At the DFT-PBE level, a (001)-oriented surface of monoclinic Ni2PAsS2 (space group P21) (slab thickness = 16.9 Å) shows a vacuum work function of 4.93 eV.

According to DFT-PBE, a thin (110)-oriented layer of PbInTe2 (around 13 Å thick, {100} surface in the parent cubic setting, substitutional Ge on the outermost Pb sites) has a vacuum work function of 4.38 eV.

According to DFT-PBEsol, a (100)-oriented surface of orthorhombic NiRu2Si6 (space group Immm) (slab thickness = 3.9 Å) has a vacuum work function of 4.79 eV.

According to DFT-PBE, neutral Sb on the Te site (site 2 of 2) in a sheet of Sb3GaSe4Te2 (20-site supercell) (remark: doubtful) has a vacuum work function of 4.78 eV.

According to DFT (LDA), a (010)-oriented surface of beta-silver(I) telluride (space group P21/c) (slab thickness = 8.8 Å) (remark: doubtful) has a vacuum work function of 4.88 eV.

According to DFT (LDA), a (100)-oriented surface of monoclinic Ta3Hf2 (space group C2/m) (slab thickness = 6.9 Å) has a vacuum work function of 3.54 eV.

According to rev-vdW-DF2, a (010)-oriented surface of orthorhombic NiRb2Te2 (space group Immm) (slab thickness = 16.3 Å) has a vacuum work function of 3.63 eV.

According to DFT-PBEsol, a (010)-oriented surface of orthorhombic CoMgF4 (space group Cmmm) (slab thickness = 13.2 Å) has a vacuum work function of 5.29 eV.

According to DFT-PBE, a (001)-oriented surface of monoclinic ordered PdSi0.5Ge0.5 (space group P21) (slab thickness = 5.4 Å) (remark: doubtful) has a vacuum work function of 4.39 eV.

As measured, Ag (Fm-3m) has a work function of 4.7 eV (clean surface). At the DFT-PBEsol level, a (0001)-oriented surface of 4H-elemental silver (slab thickness = 11.7 Å) shows a vacuum work function of 4.56 eV.

At the DFT-PBE level, a (001)-oriented surface of monoclinic Sn2Ni3Sb2 (space group C2/m) (slab thickness = 5.1 Å) shows a vacuum work function of 4.29 eV.

At the DFT-r2SCAN level, a (110)-oriented surface of B2 ruthenium aluminide (space group Pm-3m) (slab thickness = 10.6 Å) shows a vacuum work function of 4.77 eV.

At the DFT-PBEsol level, Sn substituting for Sb (site 1 of 3) in a sheet of BiSb3Se2Te4 (1 in 6) shows a vacuum work function of 4.87 eV.

According to r2SCAN+rVV10, a (001)-oriented surface of monoclinic NiPdGeSi (space group P21/m) (slab thickness = 12.0 Å) has a vacuum work function of 4.74 eV.

According to DFT-r2SCAN, a (110)-oriented surface of tetragonal SnSrP (space group P4/nmm) (slab thickness = 9.2 Å) has a vacuum work function of 3.50 eV.

According to DFT-PBEsol, a (001)-oriented surface of NaCl-type scandium bismuthide (slab thickness = 12.0 Å) has a vacuum work function of 4.24 eV.

At the DFT-r2SCAN level, a (010)-oriented surface of monoclinic NbTa2Te6 (space group C2/m) (slab thickness = 3.6 Å) shows a vacuum work function of 4.93 eV.

At the DFT-PBE level, a (100)-oriented surface of tetragonal dizirconium silicide (Zr2Si) (space group I4/mcm) (slab thickness = 6.6 Å) shows a vacuum work function of 2.75 eV.

Experimentally, Al (Fm-3m) has a work function of 4.1 eV (metal in Al-SiO2-Si contact). According to DFT (LDA), a (311)-oriented surface of fcc aluminum (slab thickness = 6.1 Å) has a vacuum work function of 4.11 eV.

According to rev-vdW-DF2, a (110)-oriented surface of tetragonal WGeSi (space group I4mm) (slab thickness = 18.4 Å) has a vacuum work function of 4.63 eV.

At the DFT-r2SCAN level, a (010)-oriented surface of orthorhombic AlCuNi (space group Imm2) (slab thickness = 8.3 Å) shows a vacuum work function of 4.32 eV.

According to DFT-r2SCAN, a thin (10-10)-oriented layer of GaZnAu (approximately 12 Å thick, indexed in the ordered unit cell, with Hg on the outermost Au sites) has a vacuum work function of 4.48 eV.

According to DFT-PBEsol, a (110)-oriented surface of tetragonal niobium phosphide (NbP) (space group I41md) (slab thickness = 10.6 Å) has a vacuum work function of 3.95 eV.

At the revPBE level, a two-dimensional crystal of MoTeSe shows a vacuum work function of 4.53 eV.

According to DFT-PBEsol, a (110)-oriented surface of tetragonal WVTaSi6 (space group I4mm) (slab thickness = 9.0 Å) has a vacuum work function of 4.27 eV.

As measured, the (001) surface of Fe (Im-3m) has a work function of 4.67 eV ((001) face). According to DFT-PBEsol, a (001)-oriented surface of bcc iron (slab thickness = 9.8 Å) has a vacuum work function of 4.03 eV.

According to DFT-r2SCAN, a (110)-oriented surface of monoclinic Hf5Sr (space group P2/m) (slab thickness = 5.6 Å) has a vacuum work function of 2.63 eV.

According to DFT-PBE, a (11-20)-oriented surface of rhombohedral PbSnSi6 (space group R3m) (slab thickness = 12.3 Å) has a vacuum work function of 4.77 eV.

According to PBE+D3(BJ), a two-dimensional crystal of monoclinic Ta2PdS4Se2 (space group C2/m) (1 monolayer) has a vacuum work function of 5.51 eV.

At the DFT-PBEsol level, a thin (110)-oriented layer of HfCo (approximately 9 Å thick, with Be on the outermost Hf sites) shows a vacuum work function of 4.29 eV.

Measurements on TiN (Fm-3m) find a work function of 3.74 eV (approximate value). At the DFT-PBEsol level, a (110)-oriented surface of rock-salt titanium mononitride (space group Fm-3m) (slab thickness = 6.0 Å) shows a vacuum work function of 3.38 eV.

According to DFT-PBE, a (11-20)-oriented surface of rhombohedral NiPtTe2 (space group R3m) (slab thickness = 5.8 Å) has a vacuum work function of 4.72 eV.